First-principles data

formula, symmetry, method, result, measured
Tl2Hg2ZrCl6, "C2/m, no. 12", r²SCAN+rVV10, V/N 30 Å^3/atom, -
Ti3Ni4Zn, "R-3m, no. 166", r2SCAN meta-GGA, spectral reflectance R(λ) at 450 nm 50 %; spectral reflectance R(λ) at 550 nm 46 %; spectral reflectance R(λ) at 633 nm 41 %; spectral reflectance R(λ) at 650 nm 41 %, -
K2NaRuF6, "P21/c, no. 14", r²SCAN shifted to the HSE06 gap, refractive index at 589 nm nearly normal to the ab plane 1.50; refractive index at 589 nm for light polarized at 21° to b 1.51; refractive index at 589 nm in a direction 22° from the a axis 1.51, -
ScAs3S6, "P21/m, no. 11", r²SCAN+rVV10, electron effective mass along b 0.20 mₑ; me* (3° from [001]) 1.3 mₑ; effective electron mass at 3° to the a* axis 1.6 mₑ, -
C10H18CdN4O8, "C2/m, no. 12", r²SCAN+rVV10, effective mass of electrons along the crystallographic c axis 2.3 mₑ; electron effective mass along b 6.8 mₑ; effective electron mass along a* 27 mₑ, -
MnAu3Ga, "Cmcm, no. 63", r2SCAN meta-GGA, largest sphere-integrated spin magnetisation 4.19 Bohr magnetons, -
C18H14BrN, "P1, no. 1", HSE06 hybrid DFT, calculated energy gap 3.9 eV, -
Zr4TaAl3, I4/mcm, r2SCAN meta-GGA, first-neighbor distance r(Al–Al) 2.68 Å; first-neighbor distance r(Ta–Ta) 2.68 Å; dNN(Ta–Al) 2.78 Å; dNN(Zr–Al) 2.90 Å, -
Hf3Zr3ZnBi2, "P-62m, no. 189", r2SCAN meta-GGA, magnitude of e²qQ/h at the Zr site 32.8 MHz; highest-frequency Zr NQR line 9.35 MHz; Vzz at the Zn nucleus -4.85 ×10²¹ V/m²; (Vxx − Vyy)/Vzz at the Zn site 0.00; magnitude of e²qQ/h at the Zn site 14.3 MHz; highest-frequency Zn NQR line 4.29 MHz, -
Zr2Mo3Cr, "R-3m, no. 166", r2SCAN meta-GGA, fractional change in magnetic moment per fractional change in volume 2.54; bulk modulus under hydrostatic loading 169 GPa, -
V5Rh6Si, "Immm, no. 71", r2SCAN meta-GGA, largest sphere-integrated spin magnetisation 1.26 Bohr magnetons, -
Ti2NiPt2CuAl2, "P-4m2, no. 115", r2SCAN meta-GGA, magnetic moment per atom 0.0 μB per atom, -
ZnVSi2O6, "C2/c, no. 15", r²SCAN+U, band-gap shift per unit pressure -20.6 meV/GPa; calculated ∂Eg/∂(ln V) 2.02 eV; calculated dE_g^dir/d ln V 1.78 eV; fractional change in magnetic moment per fractional change in volume 0.15; bulk modulus under hydrostatic loading 97.7 GPa, -
NbVRh, "Imma, no. 74", r2SCAN meta-GGA, bulk resistivity times mean free path along the axis where the product is largest 20.0 ×10⁻¹⁶ Ω m², -
Cs3Bi2P3S12, P21/c, HSE06 hybrid DFT, calculated energy gap 2.8 eV, -
Rb3NaNp3S8, "R-3m, no. 166", r²SCAN+rVV10, average QTAIM atomic volume of Rb 28.7 Å³; average QTAIM atomic volume of Na 9.0 Å³; average QTAIM atomic volume of Np 19.4 Å³; average QTAIM atomic volume of S 33.7 Å³, -
ZrAgAl, "Pnma, no. 62", r2SCAN meta-GGA, Vzz at the Al nucleus 1.33 ×10²¹ V/m²; (Vxx − Vyy)/Vzz at the Al site 0.04; magnitude of e²qQ/h at the Al site 4.71 MHz; highest-frequency Al NQR line 1.41 MHz, -
Ti5CrRu6, "Immm, no. 71", r²SCAN + SOC, MAE/V 0.28 MJ/m³; magnetocrystalline anisotropy (MCA) 0.29 meV per magnetic atom; spin magnetisation 0.15 T, -
Ca2YMgTe4, "P2/m, no. 10", r²SCAN+rVV10, E_f -1.6 eV per atom, -
BaGdZn3GaO7, P63mc, r2SCAN meta-GGA, effective density of states for holes at T = 300 K 1.4e+20 cm^-3; splitting between the top valence band and the next same-spin band 0.00 eV; energy separation between the spin-up and spin-down valence-band maxima 0.15 eV, -
Ce3PN5, "I4/mcm, no. 140", r2SCAN meta-GGA, Vzz at the P nucleus -1.31 ×10²¹ V/m²; (Vxx − Vyy)/Vzz at the P site 0.07, -
MgRh2PdC, "P4/mmm, no. 123", r2SCAN meta-GGA, ωp 2.27 eV; rms Fermi velocity ⟨v_F²⟩^(1/2) 4.13 ×10⁵ m/s; interconnect figure of merit ρλ 46.7 ×10⁻¹⁶ Ω m²; plasma frequency along the direction where it is lowest 2.10 eV; largest principal plasma frequency 2.57 eV; best-axis ρλ 45.6 ×10⁻¹⁶ Ω m², -
iron diantimonide, "I4/mcm, no. 140", r2SCAN meta-GGA, fractional change in magnetic moment per fractional change in volume 0.80; bulk modulus under hydrostatic loading 79.5 GPa, "FeSb2 (orthorhombic marcasite-type, Pnnm): bulk modulus = 84 GPa (high-pressure compression experiment)"
CrSnSbO6, "P42nm, no. 102", r²SCAN+U, conduction-band effective mass 0.36 mₑ, -
Cu5GaSe6, "Fmm2, no. 42", r2SCAN meta-GGA, dNN(Cu–Se) 2.34 Å; dNN(Ga–Se) 2.42 Å, -
Tl2GeI2Cl2, "I4/mmm, no. 139", r²SCAN+rVV10 shifted to the HSE06 gap, long-wavelength limit of the optical refractive index n∞ 2.52; electronic dielectric constant 6.36; refractive index at 589 nm 2.90; birefringence in the long-wavelength limit 0.105; Δn at 589 nm 0.039; lowest photon energy with direct absorption coefficient α_dir ≥ 1 μm⁻¹ 1.94 eV, -
ScTl, "P4/mmm, no. 123", r2SCAN meta-GGA, Vzz at the Sc nucleus 1.31 ×10²¹ V/m²; (Vxx − Vyy)/Vzz at the Sc site 0.00; magnitude of e²qQ/h at the Sc site 6.97 MHz; highest-frequency Sc NQR line 1.49 MHz; Vzz at the Tl nucleus -35.0 ×10²¹ V/m²; (Vxx − Vyy)/Vzz at the Tl site 0.00, -
LaMg6Ag6, "Immm, no. 71", r2SCAN meta-GGA, bulk resistivity times mean free path along the axis where the product is largest 17.4 ×10⁻¹⁶ Ω m², -
Zr2Cu2Si3, "Cmcm, no. 63", r2SCAN meta-GGA, CIELAB lightness L* 78; color coordinate a* -1; b* value 3; chroma in the CIE L*a*b* colour space 3, -
RbGdCdSe3, "Cmcm, no. 63", r²SCAN+rVV10, effective hole mass parallel to a 0.60 mₑ; effective mass of holes in the b direction 1.6 mₑ; hole eff. mass (c direction) 2.7 mₑ, -
BaMgAgAl2, "Imm2, no. 44", r2SCAN meta-GGA, "ε″ (interband, 3 eV) 12; ε″ (interband, 5 eV) 3.5", -
Ca2Pt3O8, "C2/m, no. 12", r2SCAN meta-GGA, electron occupation of the 5d subshell per platinum atom 7.6; band center ε_5d − E_VBM of occupied Pt states -3.89 eV; electron occupation of the 2p subshell per oxygen atom 5.0; band center ε_2p − E_VBM of occupied O states -3.82 eV, -